How well do first-principles methods describe scheelite-type YVO4 (I41/a)?

Lattice constant a
- measured: 5.032 Å (powder, synchrotron X-ray diffraction)
- measured: 5.04 Å (powder, X-ray diffraction)
- calculated, r2SCAN: 5.034 Å
- calculated, PBEsol: 5.009 Å
- calculated, HSE06: 5.015 Å
- calculated, PBE: 5.066 Å

Bulk modulus
- measured: 138 GPa (powder, high-pressure XRD)
- calculated, r²SCAN+U: 155 GPa
- calculated, r²SCAN+rVV10: 160 GPa
- calculated, PBEsol: 153.9 GPa
- calculated, r2SCAN: 155 GPa
- calculated, PET-MAD-S 1.6 (machine-learned potential): 148.5 GPa
- calculated, PET-OMAD-S (machine-learned potential): 150.2 GPa
- calculated, the RPA on the bulk modulus (on r²SCAN's orbitals): 157 GPa

Lattice constant c
- measured: 11.24 Å (powder, X-ray diffraction)
- measured: 11.233 Å (powder, synchrotron X-ray diffraction)
- calculated, PBE: 11.3 Å
- calculated, HSE06: 11.2 Å
- calculated, PBEsol: 11.13 Å
- calculated, r2SCAN: 11.2 Å

Highest zone-center phonon (calculated without LO-TO splitting)
- measured: 829 cm⁻¹ (Raman)
- calculated, HSE06: 875.9 cm⁻¹
- calculated, PET-OMAD-S (machine-learned potential): 818.4 cm⁻¹
- calculated, AM05: 831.2 cm⁻¹
- calculated, r²SCAN+D3(BJ): 852.5 cm⁻¹
- calculated, PBEsol: 831.5 cm⁻¹
- calculated, HSEsol: 888.7 cm⁻¹
- calculated, r²SCAN+rVV10: 852 cm⁻¹
- calculated, r2SCAN: 847.4 cm⁻¹
- calculated, SG4: 827.8 cm⁻¹
- calculated, SevenNet-0 (machine-learned potential): 787.8 cm⁻¹